Calculated properties

| crystal | symmetry | theory | remark | result | experimental value |
|---|---|---|---|---|---|
| Ba2LaReO6 | I4/m | HSE06 | - | magnetic moment 0.00 μB/atom | - |
| half-Heusler LaPdBi | - | r2SCAN | - | magnetic moment 0.00 μB/atom | - |
| tetragonal NaMnCrTe2 | I-4m2 | r²SCAN+rVV10 | - | density 4.87 g/cm³; energy above competing phases 85 meV/atom; cohesive energy 3.24 eV/atom | - |
| Fe3GaF12 | R-3c | PBEsol | - | magnetic moment 0.00 μB/atom | - |
| orthorhombic Sm2SnS5 | Pbam | r2SCAN | 4f levels left out | calculated band gap 0.29 eV | - |
| tetragonal Gd4Pt2Au7Ga7 | P-4m2 | r2SCAN | - | magnetic moment 0.00 μB/atom | - |
| monoclinic antimony trioxide (Sb2O3) | P21/c | r2SCAN | - | volume 18.9 Å³/atom | Sb2O3 (Fd-3m): volume 17.10 Å³/atom (diffraction) |
| orthorhombic CsB2F7 | Fmm2 | PBE | - | density 2.69 g/cm³; energy above competing phases 15 meV/atom; cohesive energy 5.07 eV/atom | - |